Computed values

Formula	Space group	Case	Functional	Remark	Result	experimental value
CoNi3	I4/mmm	-	HISS	-	theoretical band gap 0.00 eV	-
lanthanum bismuth oxide LaBiO₃	R3̄, No. 148	(101̄1) slab, 10.2 Å film	DFT-r2SCAN	-	mean distance to the nearest neighbour 2.137 Å; distance between the film's outermost nuclei 9.427 Å; shortest distance between two atoms 2.081 Å	-
Ni6In2C	Fm-3m	(111) surface, 17.3 Å film	HISS	-	work function 4.91 eV	-
calcium hexafluorotitanate (CaTiF₆)	C2/m, No. 12	(100) slab, 8.2 Å film	DFT-HSE06	-	ionization potential 11.15 eV	-
thallium zirconium selenide Tl₂ZrSe₃	P2₁/m, No. 11	-	DFT-PBEsol	-	theoretical gap between filled and empty levels 0.183 eV	-
MoSi2-type AlAu₂	-	(100) slab, 11.7 Å film	DFT-HSE06	-	theoretical band gap 0.00 eV	bulk AlAu2 (phase not stated): band gap = 0 eV (metallic, no gap)
ScSr₂SbO₆	P2₁/c, No. 14	(010) slab, 8.5 Å film	DFT-r2SCAN	-	ionization potential 6.26 eV	-
HfSe2	R-3m	sheet, 4 layers	HSE06+D3	-	theoretical smallest direct gap 2.235 eV	bulk HfSe2 (1T, P-3m1): smallest direct gap = 2.02 eV (reflectivity)
hexagonal yttrium disilicide	-	ruthenium incorporated on the silicon sublattice (Ru_{Si}), 1 in 16	r2SCAN+SOC	-	substitution energy -2.28 eV	-
La3TiPd12	P4/mmm	Sr substituting for La (site 1 of 2), 1 in 6	DFT-r2SCAN	-	density of states within about 0.4 eV of the Fermi level 0.305 states/eV per atom	-
CaSrBa₂P₂O	Immm, No. 71	-	DFT-r2SCAN	-	formation energy -1.85 eV/atom	-
silver indium telluride (AgInTe₂)	I4̄2d, No. 122	molybdenum incorporated on the indium sublattice (Mo_{In}), 1 in 8	Hartree-Fock	-	theoretical widest gap near the Fermi level 6.641 eV; theoretical gap between filled and empty levels 6.641 eV	undoped AgInTe2 (chalcopyrite, I-42d): band gap = 0.97 eV (300 K)
MgZnIn	P-6m2	(11-20) surface, 6.9 Å film	PET-OMat-S (machine-learned potential)	-	surface energy 0.52 J/m2	-
cesium potassium hafnium telluride CsK₃Hf₄Te₈	R3m, No. 160	-	PET-OMat-S (machine-learned potential)	-	elastic constant C44 18.85 GPa; highest zone-centre vibration of the computed cell 168.9 cm⁻¹; energy of mixing from KHfTe2 and CsHfTe2 in the R3m structure 7.253 meV/atom; Poisson's ratio (Hill average) 0.272; longitudinal speed of sound in a polycrystal 2.951 km/s; transverse speed of sound in a polycrystal 1.651 km/s	-
platinum telluride PtTe₅	P2/m, No. 10	(100) slab, 20.4 Å film	DFT-HSE06	-	work function 5.09 eV	-
barium strontium oxide BaSr₂O₃	Immm, No. 71	-	DFT-PBEsol	doubtful	electron effective mass 0.50 m_e	-
Ba-Ca-Pd compound BaCaPd₁₀	Pmmm, No. 47	-	DFT-r2SCAN	-	density of states within about 0.4 eV of the Fermi level 0.823 states/eV per atom	-
technetium phosphide TcP₃	Pnma, No. 62	(010) slab, 4.6 Å film	DFT-PBEsol	-	surface energy 1.72 J/m2	-
Ca2MoO5	C2	-	HISS	-	theoretical widest gap near the Fermi level 5.326 eV; theoretical gap between filled and empty levels 5.326 eV	-
Sn₂Si₅C	Pm, No. 6	neutral antisite silicon on the carbon sublattice (Si_{C}), 32-atom cell, from the pure elements	DFT-PBEsol	-	formation energy -2.59 eV	-
Na3CuHg2Ge2S8	C2	-	TASK	-	theoretical band gap 1.27 eV	-
HgGeSb₂	I4̄2d, No. 122	-	r2SCAN+SOC	-	density of states within about 0.2 eV of the Fermi level 0.048 states/eV per atom	-
Zn₃HgSe₃Te	P3m1, No. 156	bismuth incorporated on the tellurium sublattice (Bi_{Te}), 1 in 4	r2SCAN+rVV10	-	substitution energy 0.92 eV	-
alumina (Al₂O₃)	P6₃/mmc, No. 194	neutral aluminum vacancy (V_{Al}) (5-fold site), 40-atom cell, Al-rich	r2SCAN+D3(BJ)	-	formation energy 12.71 eV	-